First-principles data

In experiments on Al4C3 (R-3m), the band gap is 2.3 eV (single crystal, optical absorption). When rhombohedral Al₄C₃ is calculated with HSE03, the calculated max. energy gap near E_F is 1.933 eV and the calculated E_LUMO − E_HOMO is 1.933 eV.

We ran DFT-r2SCAN on BiOI (Pnma, #62) and found that its conduction-band effective mass is 0.53 mₑ.

We ran PBE+D3(BJ) on the molybdenum rhenium sulfide MoReS₄ (Cm, #8) and found that its volume is 17.0 A^3/atom.

When the (010) face of scandium cobalt silicide ScCoSi (Pnma, #62) (5.9 Å film) is calculated with DFT-PBEsol, the workfunction is 4.12 eV.

When neutral antisite Li on the Y sublattice (Li_{Y}) in monoclinic LiYO₂ (32-atom cell) is calculated with DFT-PBE, the average outward displacement of the defect's nearest neighbors is 0.119 Å and the displacement d_max of the most displaced host atom is 0.492 Å.

We ran DFT-r2SCAN on a Zr dopant on a Hf site (Zr_{Hf}) (site 1 of 2) in Hf₂Si₃C₅ (P3m1, #156) (1 in 8) and found that its unit cell dimension a is 3.269 Å, its c lattice constant is 13.56 Å, its mean distance between the dopant and its 4 nearest neighbours is 2.120 Å and its relative change in volume per atom is 0.202 %.

When the yttrium aluminum indium nitride YAlIn₂N₄ (Cmmm, #65) is calculated with PET-OMat-S (machine-learned potential), the speed of sound (shear waves, polycrystal) is 3.515 km/s and the Debye temperature (elastic) is 506.2 K.

We ran PBE+D3(BJ) on a sheet of LiOH (P4/nmm, #129) (2 layers) and found that its calculated electronic band gap is 3.91 eV.

We ran DFT (LDA) on the (010) surface of PtNiGe2 (P21/m) (7.2 Å film) and found that its near-Fermi-level density of states (DOS, window half-width ≈ 0.2 eV) is 0.495 states/eV per atom.

When a neutral Mo vacancy (next to 6 Mo and 2 Ta) in TaMo (R-3m) (32-atom cell, Ta-rich) is calculated with optB86b-vdW (remark: doubtful: it includes the strain energy of another functional's geometry), the E_f is 4.07 eV.

We ran DFT-PBEsol on the magnesium zinc oxide MgZnO₂ (R3m, #160) and found that its volume is 11.8 A^3/atom.

When a Ge dopant on an As site (Ge_{As}) in ZB InAs (25% Ge) is calculated with DFT (LDA) (remark: doubtful), the net magnetic moment of the simulation cell (spin only) is 0.363 μ_B and the maximum local spin moment is 0.033 μ_B.